Computed values

A-site-ordered perovskite Cu3O12Sn4Sr was studied in DFT (PBE), where its lattice constant a equals 7.802 Å. Within DFT (r2SCAN), Ta substituting for W (site 1 of 2) in Ti3W3Ir2 in Pmm2 (16.7% Ta) is found to have a lattice constant a of 4.958 Å, a lattice constant b of 5.044 Å, a lattice constant c of 4.995 Å, a mean distance from the doped site to its 14 nearest neighbours of 2.919 Å and a change in volume per atom of 0.891 %. Experiment gives Bi2O2Se (I4/mmm) a = 3.886, c = 12.207 Å (high-resolution X-ray diffraction). Bi2O2Se in I4/mmm was studied in DFT (LDA), where its lattice constant a equals 3.847 Å, its lattice constant c equals 12.04 Å, its density equals 9.857 g/cm³, its mean distance to the nearest neighbour equals 2.487 Å and its shortest distance between two atoms equals 2.300 Å. Within DFT (PBEsol), a (110) film of IrRu (≈8-Å-thick layer, film plane {100} in the underlying cubic frame) is found to have a lattice constant a of 3.790 Å, a lattice constant b of 3.802 Å, a mean distance to the nearest neighbour of 2.579 Å and a height between the outermost atoms of 5.542 Å. As measured, AsLaTe (Pnma) has a = 7.835, b = 4.172, c = 10.299 Å (153 K, on the paper's own axes). AsLaTe in Pnma was studied in DFT (PBEsol), where its lattice constant a equals 7.759 Å, its lattice constant b equals 4.145 Å and its lattice constant c equals 10.25 Å. A Ge substitutional on Sn in NaCl-type SeSn (substitution level 1/16) was studied in DFT (PBEsol), where its lattice constant a equals 5.934 Å, its mean distance from the doped site to its 6 nearest neighbours equals 2.900 Å and its change in volume per atom equals -0.651 %. A sheet of Ga3Te2Se was studied in DFT (PBEsol), where its lattice constant a equals 3.970 Å, its lattice constant b equals 22.98 Å and its height between the outermost atoms equals 5.506 Å. In experiments on CdO3Sn (R-3), a = 5.453, c = 14.96 Å (ilmenite, 298 K). Within DFT (PBE), ilmenite CdO3Sn is found to have a lattice constant a of 5.556 Å and a lattice constant c of 15.28 Å. Within DFT (r2SCAN), a Be substitutional on Al in ordered In0.5Al0.5As in P-3m1 (substitution level 1/9) is found to have a lattice constant a of 3.857 Å, a lattice constant c of 6.365 Å, a mean distance from the doped site to its 6 nearest neighbours of 2.587 Å and a change in volume per atom of -0.920 %. ordered InP0.75As0.25 in Amm2 was studied in DFT (PBE), where its lattice constant a equals 4.255 Å, its lattice constant b equals 8.508 Å, its lattice constant c equals 12.02 Å, its density equals 4.785 g/cm³, its mean distance to the nearest neighbour equals 2.592 Å and its mean distance from In to its 4 nearest neighbours equals 2.605 Å. GeSi2N4 in I41/amd was studied in DFT (r2SCAN), where its lattice constant a equals 5.578 Å and its lattice constant c equals 7.887 Å. Experiment gives TiSi2 (Fddd) a = 4.8, b = 8.27, c = 8.55 Å (quoted from Rosenkranz and Frommeyer, on the paper's own axes). C54 TiSi2 in Fddd was studied in DFT (PBE), where its lattice constant a equals 4.802 Å, its lattice constant b equals 8.253 Å and its lattice constant c equals 8.572 Å. Within DFT (PBE), FeNbO4 in F222 is found to have a lattice constant a of 5.465 Å, a lattice constant b of 5.467 Å and a lattice constant c of 10.08 Å. Within DFT (PBEsol), LaTiGe2 in Cmcm is found to have a lattice constant a of 4.196 Å, a lattice constant b of 19.31 Å, a lattice constant c of 4.148 Å, a density of 6.562 g/cm³, a mean distance to the nearest neighbour of 2.710 Å and a shortest distance between two atoms of 2.485 Å. Within DFT (PBE), Y2Sc2InN5 in I4/mmm is found to have a lattice constant a of 3.359 Å, a lattice constant c of 23.40 Å, a density of 5.692 g/cm³, a mean distance to the nearest neighbour of 2.280 Å and a shortest distance between two atoms of 2.232 Å. Within DFT (PBEsol), NaBiS2 in R-3m is found to have a lattice constant a of 4.013 Å, a lattice constant c of 20.16 Å, a density of 5.245 g/cm³, a mean distance to the nearest neighbour of 2.841 Å and a shortest distance between two atoms of 2.819 Å.